Simulation summary

Within GGA-PBE, PtNiSi2 (space group Pmn2_1) is found to have an atomic volume of 14 Å3/atom.
Within r²SCAN+D3(BJ), Si3GeC4 (space group P-43m) is found to have an atomic volume of 11 Å3/atom.
Within PBE+D3, indium phosphide is found to have an atomic volume of 26 Å3/atom. Measurements on it find a volume of 25.03 Å³/atom (diffraction).
CdHg2S3 (space group Cmc21) was studied in r²SCAN, where its atomic volume equals 26 Å3/atom.
ZnCd2WN4 (space group Pc) was studied in r²SCAN, where its atomic volume equals 14 Å3/atom.
Within r²SCAN, hexagonal diamond silicon (space group P6_3/mmc) is found to have an atomic volume of 20 Å3/atom. Experiment gives Si (Fd-3m) a volume of 20.02 Å³/atom (298 K, diffraction).
Within rSCAN, hcp Li (space group P63/mmc) is found to have an atomic volume of 21 Å3/atom. When it is measured, the volume is 21.34 Å³/atom (78 K, diffraction).
Pb2MgMoO6 (space group I4/m) was studied in r²SCAN+rVV10, where its atomic volume equals 12 Å3/atom.
Within GGA-PBE, K2PdAs2 (space group Cmcm) is found to have an atomic volume of 29 Å3/atom.
rock-salt magnesium sulfide was studied in GGA-PBE, where its atomic volume equals 18 Å3/atom. In the lab, it shows a volume of 17.61 Å³/atom (diffraction).
permingeatite (Cu3SbSe4) was studied in PET-OMat-S (machine-learned potential), where its atomic volume equals 23 Å3/atom. As measured, Cu3SbSe4 (I-42m) has a volume of 22.59 Å³/atom (diffraction).
Within MACE-MPA-0 (machine-learned potential), MgZn3Ge4O12 (space group C2) is found to have an atomic volume of 12 Å3/atom.
Within AM05, lithium arsenide (space group P6_3/mmc) is found to have an atomic volume of 16 Å3/atom. In experiments on Li3As (P63/mmc), the volume is 16.27 Å³/atom (diffraction).
Zn6Al3GaO12 (space group Pm) was studied in DFT-LDA, where its atomic volume equals 10 Å3/atom.
CdYO2Br (space group P2_1/m) was studied in GGA-PBEsol, where its atomic volume equals 21 Å3/atom.
Within GGA-PBEsol, KNa3 (space group Fm-3m) is found to have an atomic volume of 43 Å3/atom.
HgMg3S2Se2 (space group P1) was studied in GGA-PBE, where its atomic volume equals 26 Å3/atom.
Within PET-OMat-S (machine-learned potential), monoclinic Ga2S3 (space group Cc) is found to have an atomic volume of 23 Å3/atom. In experiments on it, the volume is 21.34 Å³/atom (294 K, diffraction).
HfRe2 (space group P6_3/mmc) was studied in GGA-PBEsol, where its atomic volume equals 17 Å3/atom.
Fe3PtPd2 (space group P4/mmm) was studied in GGA-PBE, where its atomic volume equals 14 Å3/atom.
BaIr2P2 (space group I4/mmm) was studied in PET-OMAD-S (machine-learned potential), where its atomic volume equals 19 Å3/atom. Experimentally, BaIr2P2 (I4/mmm) has a volume of 19.58 Å³/atom (diffraction).
potassium iodide (space group Pm-3m) was studied in GGA-PBE, where its atomic volume equals 41 Å3/atom. In experiments on KI (Fm-3m), the volume is 44.09 Å³/atom (diffraction).
Th2SiGe (space group Pmc21) was studied in GGA-PBEsol, where its atomic volume equals 24 Å3/atom.
Pb3SSeTe (space group P3m1) was studied in GGA-PBEsol, where its atomic volume equals 29 Å3/atom.